{"formula": "Nb2Mo2AlC3", "sg": "P63/mmc, #194", "xc": "PBEsol", "elastic stiffness coefficient c33 [GPa]": 382.2, "elastic stiffness coefficient c44 [GPa]": 118.8, "ν_VRH": 0.266}
{"formula": "C40 TaSi2", "sg": "P6422", "xc": "HSEsol", "elastic stiffness coefficient c33 [GPa]": 530.4, "elastic stiffness coefficient c44 [GPa]": 157.8, "ν_VRH": 0.187, "isotropic aggregate V_P [km/s]": 6.817, "shear sound speed (polycrystalline) [km/s]": 4.228, "Θ_D (elastic) [K]": 573.7, "measured": "C33 = 467.7 GPa (resonant ultrasound spectroscopy), C44 = 143.7 GPa (295 K, resonant ultrasound spectroscopy), Poisson's ratio = 0.1892 (single crystal, resonant ultrasound spectroscopy), Debye temperature = 465 K (calorimetric, low-temperature specific heat)"}
{"formula": "HfTi4N4", "sg": "I4/m, #87", "xc": "PBEsol", "elastic stiffness coefficient c33 [GPa]": 464.3, "elastic stiffness coefficient c44 [GPa]": 127.6, "ν_VRH": 0.254, "isotropic aggregate V_P [km/s]": 7.793, "shear sound speed (polycrystalline) [km/s]": 4.477, "Θ_D (elastic) [K]": 670.8}
{"formula": "ZnCN2 (zinc cyanamide)", "sg": "R-3m, #166", "xc": "PBEsol", "elastic stiffness coefficient c33 [GPa]": 412.6, "elastic stiffness coefficient c44 [GPa]": 10.77, "ν_VRH": 0.377}
{"formula": "Y2PTe", "sg": "R3m, #160", "xc": "HSE06", "elastic stiffness coefficient c33 [GPa]": 152.5, "elastic stiffness coefficient c44 [GPa]": 58.63, "ν_VRH": 0.229}
{"formula": "TaWMo3", "sg": "I4mm, #107", "xc": "PBEsol", "elastic stiffness coefficient c33 [GPa]": 485.4, "elastic stiffness coefficient c44 [GPa]": 113.3, "ν_VRH": 0.296}
{"formula": "SnGe3Si3", "sg": "R3m", "xc": "r2SCAN", "elastic stiffness coefficient c33 [GPa]": 163.8, "elastic stiffness coefficient c44 [GPa]": 46.65, "ν_VRH": 0.220, "empirically predicted hardness H_V [GPa]": 7.656}
{"formula": "BaMg6Al2", "sg": "P4/mmm, #123", "xc": "LDA", "elastic stiffness coefficient c33 [GPa]": 53.52, "elastic stiffness coefficient c44 [GPa]": 37.46, "ν_VRH": 0.239}
{"formula": "TiMoSi", "sg": "P-62m, #189", "xc": "PBEsol", "elastic stiffness coefficient c33 [GPa]": 269.0, "elastic stiffness coefficient c44 [GPa]": 89.98, "ν_VRH": 0.312, "isotropic aggregate V_P [km/s]": 6.937, "shear sound speed (polycrystalline) [km/s]": 3.624, "Θ_D (elastic) [K]": 492.4}
{"formula": "SrPtPoO6", "sg": "P312", "xc": "PBEsol", "elastic stiffness coefficient c33 [GPa]": 93.93, "elastic stiffness coefficient c44 [GPa]": 40.42, "ν_VRH": 0.305, "isotropic aggregate V_P [km/s]": 4.522, "shear sound speed (polycrystalline) [km/s]": 2.397, "Θ_D (elastic) [K]": 324.2}
{"formula": "ZnIn2S4 (ZIS)", "sg": "P-42m, #111", "xc": "PBEsol", "elastic stiffness coefficient c33 [GPa]": 57.81, "elastic stiffness coefficient c44 [GPa]": 33.21, "ω_max(Γ) of the simulation cell [cm^-1]": 325.0, "ν_VRH": 0.275, "isotropic aggregate V_P [km/s]": 4.119, "shear sound speed (polycrystalline) [km/s]": 2.296}
{"formula": "Lu2MoO6", "sg": "I-42m, #121", "xc": "PBEsol", "elastic stiffness coefficient c33 [GPa]": 229.5, "elastic stiffness coefficient c44 [GPa]": 38.60, "ν_VRH": 0.353, "isotropic aggregate V_P [km/s]": 5.199, "shear sound speed (polycrystalline) [km/s]": 2.476, "Θ_D (elastic) [K]": 349.7}